{"formula": "Cd8 S1 Se7", "sg": "Pm, monoclinic", "case": "+3% shear strain between [100] and [010]", "xc": "GGA-PBE", "me* [m_0]": 0.08}
{"formula": "beta-CrPO4", "case": "-1.5% biaxial strain in the (001) plane", "xc": "r²SCAN", "remark": "not the ground state", "longest P bond length in the first coordination shell [Å]": 1.569, "ε⊥ (normal to the (001) plane) [%]": 1.292}
{"formula": "In2 S1 Te1", "sg": "Fmmm, orthorhombic", "case": "-1.6% biaxial strain in the (001) plane", "xc": "r²SCAN", "cell parameter a [Å]": 6.873, "b lattice parameter [Å]": 11.56, "unit-cell edge length c [Å]": 11.90, "calculated density [g/cm^3]": 5.466, "average nearest-neighbor distance [Å]": 2.811, "shortest Te–neighbor distance in the first coordination shell [Å]": 2.800}
{"formula": "Ba2 N1", "sg": "R-3m, rhombohedral", "xc": "GGA-PBE", "ΔEf [eV per atom]": -0.4}
{"formula": "M'-YTaO4", "sg": "P2/c", "case": "at 15 GPa", "xc": "HSE06@PBE", "computed lowest direct band-gap energy E_dir [eV]": 6.373, "experiment": "YTaO4 (C2/c) at ambient pressure: optical gap 5.0 eV (single crystal, absorption edge from Tauc plots of polarized transmittance)"}
{"formula": "Nb2 S7 Sr3", "sg": "C2/m, monoclinic", "case": "at 1 GPa", "xc": "GGA-PBEsol", "cell parameter a [Å]": 6.713, "b lattice parameter [Å]": 6.710, "unit-cell edge length c [Å]": 12.54, "calculated density [g/cm^3]": 4.109, "average nearest-neighbor distance [Å]": 2.550}
{"formula": "Ti7C3N4", "sg": "R3m", "case": "+1.5% biaxial strain in the (11-20) plane", "xc": "GGA-PBEsol", "computed Eg [eV]": 0.0}
{"formula": "Ag2 Cu1 Sn1", "sg": "P21/m, monoclinic", "case": "+3% biaxial strain in the (001) plane", "xc": "PET-MAD-S 1.6 (machine-learned potential)", "average volume per atom [Å3/atom]": 18}
{"formula": "Hf1 Se2 Ta1 Te2", "case": "2D sheet", "xc": "GGA-PBEsol", "cell parameter a [Å]": 3.652, "b lattice parameter [Å]": 6.339, "average nearest-neighbor distance [Å]": 2.668, "z_max − z_min of the atomic positions [Å]": 3.442, "shortest Se–neighbor distance in the first coordination shell [Å]": 2.595, "longest Se bond length in the first coordination shell [Å]": 2.632}
{"formula": "SiGe", "sg": "R-3m", "case": "+1% biaxial strain in the (10-10) plane", "xc": "LDA", "remark": "without LO-TO splitting", "top zone-centre optical mode [cm-1]": 482, "experiment": "Si0.5Ge0.5 (diamond-type random alloy, Fd-3m): highest zone-centre phonon 490 cm⁻¹ (film, 300 K, Raman scattering)"}
{"formula": "ThNi2Ge2", "sg": "P4/nmm", "xc": "r²SCAN", "calculated density [g/cm^3]": 9.908, "average nearest-neighbor distance [Å]": 2.541, "cell parameter a [Å]": 4.167, "unit-cell edge length c [Å]": 9.550, "average distance from the Ni site to the atoms in its nearest-neighbour shell [Å]": 2.399}
{"formula": "rock-salt HfN", "sg": "Fm-3m, cubic", "case": "-2% uniaxial strain along [001]", "xc": "RPBE", "electronic DOS in a window of about ±0.2 eV centered on the Fermi energy [states/eV per atom]": 0.306, "mean magnitude of the group velocity on the Fermi surface [10⁵ m/s]": 10.73, "strain energy [meV/atom]": 7.447, "uniaxial normal stress (compression negative) [GPa]": -10.74}
{"formula": "AgCrS2", "sg": "C2/m", "xc": "GGA-PBE", "total magnetic moment per atom [μB/atom]": 0.0}
{"formula": "CdHgSSe", "sg": "P3m1", "case": "-3% biaxial strain in the (0001) plane, other dimensions held", "xc": "PET-OMAD-S (machine-learned potential)", "remark": "without LO-TO splitting", "top zone-centre optical mode [cm-1]": 282}
{"formula": "Mn1 O6 Sn1 Sr2", "sg": "P-3m1, trigonal", "xc": "mBJ", "remark": "not the ground state", "largest single-site spin moment (m_max) [μB]": 2.701}
{"formula": "Ba2 Fe1 O6 Ta1", "sg": "P4/mmm, tetragonal", "xc": "GGA-PBE", "ΔEf [eV per atom]": -2.6}
{"formula": "A15 V3Si", "sg": "Pm-3n", "case": "+1.5% biaxial strain in the (001) plane", "xc": "GGA-PBEsol", "strain energy [meV/atom]": 3.205, "average in-plane normal stress (+ tensile, − compressive) [GPa]": 4.090}
{"formula": "Bi2 Cd2 Te5", "sg": "P-3m1, trigonal", "xc": "MS2", "remark": "doubtful: it includes the strain energy of another functional's geometry", "ΔEf [eV per atom]": -0.2}
{"formula": "wurtzite MgO", "case": "-3% biaxial strain in the (11-20) plane", "xc": "MACE-MPA-0 (machine-learned potential)", "average volume per atom [Å3/atom]": 12, "experiment": "unstrained MgO (Fm-3m): volume 9.34 Å³/atom (diffraction)"}
{"formula": "Pb1 Si5 Sn2", "sg": "Cm, monoclinic", "xc": "GGA-PBEsol", "remark": "doubtful: it includes the strain energy of another functional's geometry", "ΔEf [eV per atom]": 0.2}
{"formula": "In2GaBAs4", "sg": "I-4", "case": "-1% biaxial strain in the (100) plane", "xc": "GGA-PBEsol", "average volume per atom [Å3/atom]": 22}
{"formula": "GeSb2Se4", "sg": "I-4m2", "xc": "RPBE", "average volume per atom [Å3/atom]": 28}
{"formula": "Ga4TeSe2S", "sg": "Cm", "case": "+1.2% biaxial strain in the (001) plane", "xc": "HSE06@PBE", "computed Eg [eV]": 1.0}
{"formula": "As2 Ca1 Cd2", "sg": "P-3m1, trigonal", "xc": "GGA-PBE", "computed lowest direct band-gap energy E_dir [eV]": 0.199}
{"formula": "Ge2 Si1", "sg": "Imm2, orthorhombic", "xc": "GGA-PBE", "direction-averaged hole mass mh (harmonic mean) [m_0]": 0.092}
{"formula": "tetragonal LiInO2", "case": "+1.2% biaxial strain in the (001) plane", "xc": "GGA-PBEsol", "strain energy [meV/atom]": 1.998, "average in-plane normal stress (+ tensile, − compressive) [GPa]": 2.556}
{"formula": "W3TaSi8", "sg": "Immm", "xc": "GGA-PBEsol", "electronic DOS in a window of about ±0.4 eV centered on the Fermi energy [states/eV per atom]": 0.231}
{"formula": "As1 S1 Se2 Tl3", "sg": "Cm, monoclinic", "case": "+0.75% biaxial strain in the (001) plane", "xc": "GGA-PBEsol", "longest As bond length in the first coordination shell [Å]": 2.428, "ε⊥ (normal to the (001) plane) [%]": -0.831}
{"formula": "L12 PdAu3", "sg": "Pm-3m, cubic", "xc": "AM05", "computed Eg [eV]": 0.0}
{"formula": "willemite-II Si3N4", "sg": "I-43d", "xc": "GGA-PBE", "calculated density [g/cm^3]": 3.380, "average nearest-neighbor distance [Å]": 1.761, "cell parameter a [Å]": 6.508, "smallest separation between any silicon atom and another atom [Å]": 1.761, "experiment": "Si3N4 (phase not stated): density 3.184 g/cm³"}
{"formula": "As3 Mn4 Na4 P1", "sg": "Pmm2, orthorhombic", "xc": "GGA-PBEsol", "average volume per atom [Å3/atom]": 17}
{"formula": "Ni1 Rh2", "sg": "Immm, orthorhombic", "xc": "r²SCAN", "electronic DOS in a window of about ±0.2 eV centered on the Fermi energy [states/eV per atom]": 1.581, "mean magnitude of the group velocity on the Fermi surface [10⁵ m/s]": 2.870}